We ran r2SCAN+U on TaInF6 (R-3, no. 148) and found that its atomic volume is 19 Å³/atom.
We ran DFT (PBE) on SnThAs2 (P4/mmm, no. 123) and found that its atomic volume is 27 Å³/atom.
When NaFeO2 (Cmc21) is calculated with r2SCAN+U, the atomic volume is 13 Å³/atom. As measured, NaFeO2 (Pna21) has a volume of 13.60 Å³/atom (diffraction).
We ran r2SCAN meta-GGA on Be3NiNb2 (P6_3/mmc, no. 194) and found that its atomic volume is 12 Å³/atom.
We ran r2SCAN+rVV10 on cesium bisulfate (CsHSO4) (P-1, no. 2) and found that its atomic volume is 17 Å³/atom. In experiments on CsHSO4 (P21/c), the volume is 16.34 Å³/atom (diffraction).
When Ag3TlO3 (P6_3/m, no. 176) is calculated with r2SCAN meta-GGA, the atomic volume is 15 Å³/atom.
We ran DFT (PBE) on BaPS3 (P2_1/c, no. 14) and found that its atomic volume is 27 Å³/atom. As measured, it has a volume of 25.44 Å³/atom (diffraction).
We ran r2SCAN+rVV10 on Li3RhSi (R-3m) and found that its atomic volume is 13 Å³/atom.
We ran r2SCAN meta-GGA on CuAl2-type dimanganese boride and found that its atomic volume is 9 Å³/atom. Experimentally, it has a volume of 9.29 Å³/atom (diffraction).
When Cd2HgI6 (I-42m, no. 121) is calculated with DFT (PBE), the atomic volume is 60 Å³/atom.
When Cs2Hf4O9 (C2/m) is calculated with r2SCANh, the atomic volume is 15 Å³/atom.
When ZnTi (Fd-3m, no. 227) is calculated with r2SCAN meta-GGA, the atomic volume is 16 Å³/atom.
We ran r2SCAN+D3 on demicheleite-(Br) (bismuth sulfobromide) and found that its atomic volume is 27 Å³/atom. In the lab, it shows a volume of 26.00 Å³/atom (diffraction).
When boron trichloride (BCl3) (P6_3/m, no. 176) (spin-restricted) is calculated with r2SCAN+rVV10, the atomic volume is 25 Å³/atom. As measured, BCl3 (P63/m) has a volume of 26.21 Å³/atom (diffraction).
When calcium fluoroberyllate (CaBeF4) (Cmcm, no. 63) is calculated with DFT (PBE), the atomic volume is 14 Å³/atom.
When GaNiZr (P-62m, no. 189) is calculated with DFT (PBE), the atomic volume is 16 Å³/atom.